At the PW91 level, Si3CGe2 (space group Imm2) (-1% uniaxial strain along [010]) shows a density of states within about 0.2 eV of the Fermi energy of 0.081 states/eV per atom.

According to PET-OMAD-S (machine-learned potential), cubic YHg (space group Pm-3m) has a longitudinal wave speed cL in a polycrystal of 3.241 km/s, a transverse wave speed cT in a polycrystalline solid of 1.651 km/s and an elastic-constant Debye temperature TD of 189.5 K.

At the PET-OMat-S (machine-learned potential) level, orthorhombic ordered Mg0.5Zn0.5O (space group Pmmn) ((010) biaxial strain, ε = +2%) shows an atomic volume of 10.1 Å3/atom.

At the GGA-PBEsol level, RuCoAl2 (space group P4/mmm) (+2.25% shear strain between [110] and [001]) shows a density of states within about 0.2 eV of the Fermi energy of 0.587 states/eV per atom, an average vF of 3.829 10⁵ m/s, an E_strain of 2.566 meV per atom and a shear stress of 2.987 GPa.

At the LDA level, MoMn (space group Cmmm) (+1% uniaxial strain along [100]) shows a net spin moment of 0.57 Bohr magnetons per atom.

In experiments on In0.5Ga0.5As (alloy, F-43m), the band gap is 0.72 eV (polycrystal, 300 K, direct, n = 5e16 to 2.5e18 cm-3, photoconductivity). According to HSE, CuAu-I ordered In0.5Ga0.5As (space group P-4m2) has a calculated band gap Eg of 0.67 eV.

Measurements on unstrained LuAlO3 (perovskite, Pnma) find a density of 8.3 g/cm³ (single crystal, Ce-activated). At the GGA-PBE level, LuAlO3 (space group R3m) (-2% biaxial strain in the (0001) plane) shows a length of lattice vector a of 3.315 Å, a lattice constant c of 18.05 Å, a density of 7.246 g/cc, an average nearest-neighbor distance of 1.951 Å, a minimum first-shell coordination distance d_min of O of 1.877 Å and a longest O bond length in the first coordination shell of 1.916 Å.

As measured, CsI (Pm-3m) has a band gap of 6.14 eV (at 9 K, by three-photon spectroscopy, on a single crystal). According to HSE, rock-salt cesium iodide ((001) biaxial strain, ε = -1.5%) has a calculated band gap Eg of 5.07 eV.

At the PET-MAD-S 1.6 (machine-learned potential) level, orthorhombic Pb2Si (space group Imm2) (under an applied pressure of 4 GPa) shows an atomic volume of 31.1 Å3/atom.

At the LDA level, trigonal TaGeC2 (space group P3m1) (P3m1 chemical order, 25% hetero-pairs) shows a density of 9.085 g/cc, an average nearest-neighbor distance of 1.997 Å, a length of lattice vector a of 3.261 Å and a lattice constant c of 22.04 Å.

At the GGA-PBEsol level, rhombohedral Ti2CN (space group R-3m) (under an applied pressure of 2.5 GPa) shows a calculated band gap Eg of 0.00 eV.

According to rev-vdW-DF2, Ge4S2SeTe (space group Pm) (-1% uniaxial strain along [100]) has an atomic volume of 23.6 Å3/atom.